Computed values

Compound & Symmetry & System & Functional & Remark & Result & observed \\
\hline
BiHg₂BeF₇ & P1 & - & HSE06, of the electrons alone, at long wavelengths & - & birefringence 0.269; refractive index 1.711 & - \\
Ni3Sn-type LaAl3 & P63/mmc & - & r2SCAN+rVV10 & - & formation energy -0.48 eV/atom & formation enthalpy -176 kJ/mol (powder, direct calorimetry) \\
KSn(SO₄)F & P1̄ & - & HSE06 & - & calculated least direct gap 5.01 eV & - \\
SrCaPt & F-43m & wavelength: 633, thickness: 10 & PBEsol, from the optical spectrum & - & plasma energy of the free electrons 2.05 eV & - \\
ZnInGaS₄ & I4̄ & temperature: 300, doping: 19 & scattering in proportion to the density of states in r2SCAN & - & Seebeck coefficient with 10¹⁹ electrons per cm³ at 300 K, with scattering in proportion to the density of states -93 μV/K; Seebeck coefficient with 10¹⁹ holes per cm³ at 300 K, with scattering in proportion to the density of states 432 μV/K & - \\
lithium cyanide & Pnma & - & r2SCAN, of the electrons alone & - & refractive index 1.394; birefringence 0.053 & - \\
magnesium indium telluride & I4̄ & - & r2SCAN+rVV10 & - & hole mass in the heaviest direction 0.78 mₑ; holes' distance to the next band at their edge 0.00 eV; electrons' least distance to the next band, among the states near their edge 0.36 eV; holes' least distance to the next band, among the states near their edge 0.00 eV; distance from the electrons' edge to the other spin's 0.00 eV; distance from the holes' edge to the other spin's 0.00 eV & - \\
Zr₄C₃Se & R3̄m & - & PBEsol & - & density 6.90 g/cm³; states at Fermi level 0.22 per eV per atom & - \\
K₃Cu₃S₄ & P6̄m2 & - & r2SCAN & - & formation energy -0.74 eV/atom & - \\
Be4IBrF6 & C2 & - & r2SCAN & - & volume 16.9 Å³/atom & - \\
PtTe & R3̄m & - & r2SCAN & - & spin polarisation of the current, negative for the minority spin 0.0 %; mean plasma frequency within the layers 6.40 eV & - \\
Ca₂Pd₂Al & C2/c & - & r2SCAN & - & volume 21.7 Å³/atom & - \\
In₃Al₃Si₅O₁₆ & P1 & - & r2SCANh & - & formation energy -2.76 eV/atom & - \\
HoPd2Ge2 & I4/mmm & - & r2SCAN & - & volume 18.0 Å³/atom & volume 17.78 Å³/atom (diffraction) \\
BiB2O4F & P32 & - & HSE06 & - & calculated least direct gap 6.02 eV; calculated band gap with spin-orbit coupling 5.09 eV; density 6.12 g/cm³; energy above competing phases -21 meV/atom & band gap 4.43 eV (powder, 295 K, UV-Vis diffuse reflectance) \\
Li₅NCl₂ & P6̄m2 & - & r2SCAN & without LO-TO splitting & highest zone-center phonon frequency 652 cm-1 & - \\
KAlSiO4 & P31c & - & r2SCAN, of the electrons alone, at long wavelengths & - & birefringence 0.003; refractive index 1.540 & KAlSiO4 (kaliophilite): size of the birefringence 0.005 (single crystal, at 589 nm), refractive index 1.532 (at 589 nm) \\
Li₂Cd₃PbBi₄ & P4/mmm & - & r2SCAN & - & calculated band gap 0.00 eV & - \\
Os₂AlSi₂ & P3̄m1 & - & r2SCAN+rVV10 & - & net magnetic moment 0.00 μB/atom & - \\
Ba₄PtSe₃ & Pm3̄m & - & r2SCAN+rVV10 & - & static dielectric constant 15.4 & - \\
LaRuGeSi & Cmcm & - & PET-OMat & - & rise of pressure for each kelvin at fixed volume and 300 K by a learned potential 2.97 MPa/K & - \\
Tl₄BaV₂O₈ & I4₁/a & - & G0W0@r2SCAN (with r2SCAN's spin-orbit coupling added) & - & calculated least direct gap by G0W0 with spin-orbit coupling 4.08 eV; calculated excess of the least direct gap over the band gap by G0W0 with spin-orbit coupling 0.00 eV & - \\
Na₄ZnPBr₃ & P6₃/mmc & - & r2SCAN & - & volume 23.8 Å³/atom & - \\
Ra4PtGa2 & P-3m1 & - & r2SCAN & - & formation energy -0.48 eV/atom & - \\